Computed values

When ZnTa2O6 (space group C2/m) (at 10 GPa) is calculated with PBE0@PBE, the calculated minimum vertical band gap is 6.480 eV. As measured, ZnTa2O6 (Pbcn) at ambient pressure has a band gap of 4.36 eV. When MgPbO2 (space group P4/nmm, No. 129) (+1.6% uniaxial strain along [001], other dimensions held) is calculated with LAK, the calculated minimum vertical band gap is 2.198 eV. We ran HSE06 hybrid DFT on LuScO3 (space group R3m, No. 160) (on the lattice of InScO3) and found that its calculated minimum vertical band gap is 5.227 eV. When GaAlSb2 (space group R3m, No. 160) is calculated with WC (remark: doubtful: the gap is so narrow that the bands may be crossed or inverted), the calculated minimum vertical band gap is 0.088 eV. We ran HSE06@PBE on a 2D form of SbNbC2 (-2.4% uniaxial strain in its plane, at right angles to a shortest lattice vector) and found that its calculated minimum vertical band gap is 2.160 eV. When TiSi2O6 (space group C222, No. 21) (-2.4% uniaxial strain along [010]) is calculated with GW (G0W0 from PBE), the calculated minimum vertical band gap is 7.262 eV. We ran DFT-LDA on Zn4Te3S (space group Cm) (+3% uniaxial strain along [010]) and found that its calculated minimum vertical band gap is 0.451 eV. When cristobalite-type BPO4 (space group I-4) is calculated with HSE06 hybrid DFT, the calculated minimum vertical band gap is 9.596 eV. We ran HSEsol on HfSeO5 (space group Pnma, No. 62) and found that its calculated minimum vertical band gap is 4.442 eV. We ran GW (G0W0 from LDA) on wurtzite MgTe and found that its calculated minimum vertical band gap is 3.424 eV. Measurements on MgTe (P63mc) find a band gap of 3.49 eV (β, wurtzite, direct). When NaAu3S2 (space group C2/m, No. 12) is calculated with HSE06@PBE, the calculated minimum vertical band gap is 1.987 eV. When SrI2 (space group Fm-3m, No. 225) (+3% biaxial strain in the (001) plane) is calculated with HSE06@PBE, the calculated minimum vertical band gap is 3.925 eV. When SnSiO4 (space group C2221, No. 20) (+0.8% uniaxial strain along [100]) is calculated with HSE06@PBE, the calculated minimum vertical band gap is 4.726 eV. We ran HSE06@PBE on In2AlSb3 (space group I-4m2, No. 119) and found that its calculated minimum vertical band gap is 0.835 eV. We ran GW (G0W0 from PBE) on SiO2 (space group I41/amd, No. 141) and found that its calculated minimum vertical band gap is 9.792 eV. When SiO2 (P42/mnm) is measured, the optical gap is 8.75 eV (single crystal, 290 K, optical absorption threshold). We ran DFT (PBEsol) on Sc2GaAlO6 (space group Cm, No. 8) (+0.75% uniaxial strain along [100]) and found that its calculated minimum vertical band gap is 2.811 eV. We ran HSE06@PBE on In2AlP2As (space group P3m1, No. 156) (at 3 GPa) and found that its calculated minimum vertical band gap is 1.565 eV. When HfO2 (space group Pca21, No. 29) (+1.6% biaxial strain in the (010) plane) is calculated with HSE06@PBE, the calculated minimum vertical band gap is 6.458 eV. Experiment gives unstrained HfO2 (monoclinic, P21/c) a smallest direct gap of 5.61 eV (powder, 300 K, diffuse reflectance). When PbGeSiS6 (space group P2) is calculated with DFT-LDA (remark: doubtful: the gap is so narrow that the bands may be crossed or inverted), the calculated minimum vertical band gap is 0.119 eV. When MoSeTe (space group P63mc, No. 186) is calculated with DFT-LDA, the calculated minimum vertical band gap is 1.209 eV. We ran HSE06@PBE on phenacite-type Ge3N4 (+2% biaxial strain in the (0001) plane) and found that its calculated minimum vertical band gap is 3.084 eV. We ran optB88-vdW on Sc2Ge2Te5 (space group P-3m1) and found that its calculated minimum vertical band gap is 0.784 eV. When AlGaAs2 (space group P3m1, No. 156) is calculated with DFT (PBE), the calculated minimum vertical band gap is 0.754 eV. When cubic perovskite BaTiO3 (+4.5% uniaxial strain along [001], other dimensions held) is calculated with DFT (PBE), the calculated minimum vertical band gap is 1.750 eV. In the lab, unstrained BaTiO3 (Pm-3m) shows a band gap of 3.41 eV (thermal gap from high-temperature equilibrium conductivity (above 600 C), conductivity minimum vs PO2).